Simulation summary

## HfNb2N (hafnium niobium nitride) (space group P4/nmm)
PET-OMat-S (machine-learned potential) results
volume: 15.3 Å³/atom

## BaNi2P4 (barium nickel phosphide) (space group I4/mmm)
GGA-PBEsol results
volume: 17.2 Å³/atom

## Ti-Ru-Pd compound Ti3RuPd4 (space group P4/mmm)
r2SCAN+D3(BJ) results
volume: 14.8 Å³/atom

## La4Zr3ScBi2Sb2 (space group C2)
PET-OMat-S (machine-learned potential) results
volume: 29.0 Å³/atom

## 4H-SiC (space group P63mc)
r²SCAN results
volume: 10.3 Å³/atom
experiment: SiC (R3m): volume = 10.36 Å³/atom (diffraction)

## InAl2P2As (space group Imm2)
r2SCANh results
volume: 22.8 Å³/atom

## KRbCdSiS4 (space group I222)
r²SCAN results
volume: 25.3 Å³/atom

## Ag2B2SSe3 (space group C2)
r²SCAN results
volume: 18.3 Å³/atom

## Ni5Si2 (space group Cccm)
GGA-PBEsol results
volume: 10.8 Å³/atom

## SnZrPtSTe4Se (space group Cm)
GGA-PBEsol results
volume: 25.9 Å³/atom

## InSbO2 (space group R-3m)
r²SCAN results
volume: 16.0 Å³/atom

## ScLuS3 (scandium lutetium sulfide) (space group Pnma)
PET-OMAD-S (machine-learned potential) results
volume: 20.6 Å³/atom

## SrO3 (strontium oxide) (space group Aea2)
GGA-PBEsol results
volume: 14.0 Å³/atom

## ScTl5S4 (scandium thallium sulfide) (space group C2/m)
r2SCAN+rVV10 results
volume: 27.0 Å³/atom

## Ba2SrCaSe4 (barium strontium calcium selenide) (space group P2/m)
PET-MAD-S 1.6 (machine-learned potential) results
volume: 32.3 Å³/atom

## Sr-Ni-Ag-Al compound Sr2NiAgAl4 (space group Pm)
MACE-MPA-0 (machine-learned potential) results
volume: 22.3 Å³/atom

## Rb2CdCl2Br2 (space group I4/mmm)
LDA results
volume: 31.1 Å³/atom

## Pb2Sn4CdHgTe8 (space group Fmmm)
r²SCAN results
volume: 31.9 Å³/atom

## AgAuTa2S6 (space group C2/m)
MACE-MPA-0 (machine-learned potential) results
volume: 19.0 Å³/atom

## CoRhAs2 (cobalt rhodium arsenide) (space group Pmn2_1)
r²SCAN results
volume: 14.5 Å³/atom

## ZrTaC2 (space group P4/nmm)
r2SCAN+SOC results
volume: 12.0 Å³/atom

## Co4Sb4Te3S (space group P1)
MACE-MPA-0 (machine-learned potential) results
volume: 20.2 Å³/atom

## Rb3NbSeSTe2 (space group Cm)
HISS results
volume: 39.9 Å³/atom

## Ba-Cd compound Ba5Cd6 (space group P-6m2)
r²SCAN results
volume: 36.3 Å³/atom

## NaAcPb2S4 (space group I4/mmm)
HSE results
volume: 26.7 Å³/atom

## BaAgAsTe3 (space group P2_1/m)
PET-OMAD-S (machine-learned potential) results
volume: 30.2 Å³/atom

## Zr-Cu-Al compound Zr2Cu3Al (space group Fmmm)
GGA-PBEsol results
volume: 15.3 Å³/atom

## NaBe4P3 (sodium beryllium phosphide) (space group C2/m)
GGA-PBEsol results
volume: 14.2 Å³/atom

## Y-Ti-Pd compound YTiPd6 (space group Pmm2)
GGA-PBEsol results
volume: 15.7 Å³/atom

## CaCu3Ge4O12 (space group Im-3)
HSE results
volume: 9.4 Å³/atom

## Hf3Zr4Sc5Co2Bi4 (space group Amm2)
HSE results
volume: 21.8 Å³/atom

## Li-Zn-Ag-Cu compound Li10ZnAgCu2 (space group C2)
r²SCAN results
volume: 15.5 Å³/atom